{"compound": "ordered Sn0.1Ge0.3Si0.6", "space_group": "I-4m2, tetragonal", "system": "-2% [110] uniaxial strain", "method": "hybrid DFT (HSE06)", "calculated E_g (direct) [eV]": 0.805, "strain energy E_s [meV per atom]": 3.124, "uniaxial stress (+ tensile, − compressive) [GPa]": -2.223}
{"compound": "Ga2Al2BP5", "space_group": "R3m, rhombohedral", "system": "+0.5% isotropic strain within the (10-10) plane", "method": "hybrid DFT (HSE06)", "calculated E_g (direct) [eV]": 1.608}
{"compound": "SrAl2Te4", "space_group": "I422, tetragonal", "method": "hybrid DFT (HSE06)", "calculated E_g (direct) [eV]": 2.335}
{"compound": "Zr2PtNiGe2", "space_group": "P-4m2, tetragonal", "method": "N12-SX", "calculated E_g (direct) [eV]": 1.068}
{"compound": "Rb2TaSBr5", "space_group": "I4mm, tetragonal", "system": "in the Cs2TaSBr5 lattice", "method": "hybrid DFT (HSE06)", "calculated E_g (direct) [eV]": 2.897}
{"compound": "K3RbGe2As4", "space_group": "Cm", "system": "+2% uniaxial strain along [100], other dimensions held", "method": "MS0", "calculated E_g (direct) [eV]": 1.488}
{"compound": "TaRhGe", "space_group": "F-43m, cubic", "method": "GW (G0W0 from HSE06)", "calculated E_g (direct) [eV]": 2.182}
{"compound": "silver arsenate", "space_group": "P-43n, cubic", "system": "+3% isotropic strain within the (001) plane", "method": "M06-SX", "calculated E_g (direct) [eV]": 1.670, "experimental value": "unstrained Ag3AsO4 (P-43n): band gap 1.55 eV (powder, diffuse reflectance)"}
{"compound": "zinc telluride", "space_group": "P6_422, hexagonal", "system": "+0.75% [0001] uniaxial strain", "method": "DD-RSH-CAM", "calculated E_g (direct) [eV]": 1.383, "experimental value": "unstrained ZnTe (F-43m): band gap 2.26 eV"}
{"compound": "GaBAs2", "space_group": "P-4m2, tetragonal", "system": "pressurized to 6 GPa", "method": "TASK", "calculated E_g (direct) [eV]": 1.246}
{"compound": "barium zirconate", "space_group": "Imma, orthorhombic", "system": "in the SrZrO3 lattice", "method": "DD-RSH-CAM", "calculated E_g (direct) [eV]": 6.019, "experimental value": "unstrained BaZrO3 (cubic perovskite, Pm-3m): smallest direct gap 4.86 eV (UV-visible transmittance)"}
{"compound": "Mg2Hg2Se3Te", "space_group": "P3m1", "system": "+2% biaxial strain in the (0001) plane, other dimensions held", "method": "HSEsol", "calculated E_g (direct) [eV]": 0.729, "strain energy E_s [meV per atom]": 7.937, "⟨σ_∥⟩ (tension positive) [GPa]": 2.122}
{"compound": "Cu2CdSiS2Se2", "space_group": "Fmm2", "method": "GW (G0W0 from r2SCAN)", "calculated E_g (direct) [eV]": 1.411}
{"compound": "titanium dioxide-II", "space_group": "Pbcn, orthorhombic", "system": "[010] axis strained by +2.4%, remaining dimensions unchanged", "method": "HISS", "calculated E_g (direct) [eV]": 4.924, "experimental value": "unstrained TiO2 (anatase, I41/amd): smallest direct gap 3.5 eV"}
{"compound": "CaIn2Se4", "space_group": "I422, tetragonal", "method": "DFT (LDA)", "calculated E_g (direct) [eV]": 1.589}
{"compound": "cadmium germanium phosphide", "space_group": "P-4m2, tetragonal", "method": "hybrid DFT (HSE06)", "calculated E_g (direct) [eV]": 0.480, "experimental value": "CdGeP2 (chalcopyrite, I-42d): band gap 1.8 eV (298 K)"}
{"compound": "Al7P3AsSb3", "space_group": "R3m, rhombohedral", "method": "HSE12+SOC", "calculated E_g (direct) [eV]": 1.160}
{"compound": "BeIn2SiN4", "space_group": "I-42m, tetragonal", "method": "hybrid DFT (HSE06)", "calculated E_g (direct) [eV]": 2.527, "orientationally averaged effective hole mass (harmonic average) [mₑ]": 0.476}
{"compound": "BaCaMgTe3", "space_group": "Cmcm, orthorhombic", "system": "-1.5% isotropic strain within the (100) plane", "method": "DFT (LDA)", "calculated E_g (direct) [eV]": 1.460}
{"compound": "barium aluminum niobate", "space_group": "Fm-3m, cubic", "system": "[111] axis strained by +3%, remaining dimensions unchanged", "method": "hybrid DFT (HSE06)", "calculated E_g (direct) [eV]": 4.324}
{"compound": "magnesite (MgCO3)", "space_group": "R-3c", "system": "at 5 GPa", "method": "DFT (r2SCAN)", "calculated E_g (direct) [eV]": 6.296}
{"compound": "CaSbO2Cl", "space_group": "P21/m", "method": "r2SCAN+D3(BJ)", "calculated E_g (direct) [eV]": 4.272}
{"compound": "ordered MgS0.5Te0.5", "space_group": "P3m1, trigonal", "method": "PBE0", "calculated E_g (direct) [eV]": 3.041}
{"compound": "BSiSbN4", "space_group": "R3, rhombohedral", "method": "hybrid DFT (HSE06)", "calculated E_g (direct) [eV]": 4.325, "orientationally averaged effective hole mass (harmonic average) [mₑ]": 1.495}
{"compound": "zinc titanium nitride", "space_group": "I-42d, tetragonal", "method": "DFT-PBEsol", "calculated E_g (direct) [eV]": 2.503}
{"compound": "rhombohedral beta-CuCNS", "system": "-1% [11-20] uniaxial strain", "method": "PBEsol0", "calculated E_g (direct) [eV]": 4.377, "experimental value": "CuCNS (rhombohedral beta-CuCNS, R3m): smallest direct gap 3.84 eV (film, UV-vis absorption)"}
{"compound": "Rb2CsNbSe4", "space_group": "I-42m, tetragonal", "method": "AM05", "calculated E_g (direct) [eV]": 2.108}
{"compound": "spinel zinc gallate", "system": "-1.5% [110] uniaxial strain", "method": "AM05", "calculated E_g (direct) [eV]": 2.809}
{"compound": "Ga2AlN3", "space_group": "P3m1, trigonal", "method": "MS-PBEl", "calculated E_g (direct) [eV]": 2.392, "experimental value": "Ga2AlN3 (alloy, P63mc): band gap 4.09 eV (film, photoluminescence peak)"}
{"compound": "rhombohedral bismuth ferrite", "system": "-2% isotropic strain within the (10-10) plane", "method": "MS-B86bl", "calculated E_g (direct) [eV]": 1.580}
{"compound": "Al4B2N4AsP", "space_group": "Cm, monoclinic", "method": "vdW-DF-cx", "calculated E_g (direct) [eV]": 1.088}
{"compound": "ordered CuScS0.5Te1.5", "space_group": "C2, monoclinic", "system": "+1% isotropic strain within the (100) plane", "method": "r2SCANh+SOC", "calculated E_g (direct) [eV]": 1.107, "strain energy E_s [meV per atom]": 1.381, "⟨σ_∥⟩ (tension positive) [GPa]": 0.921}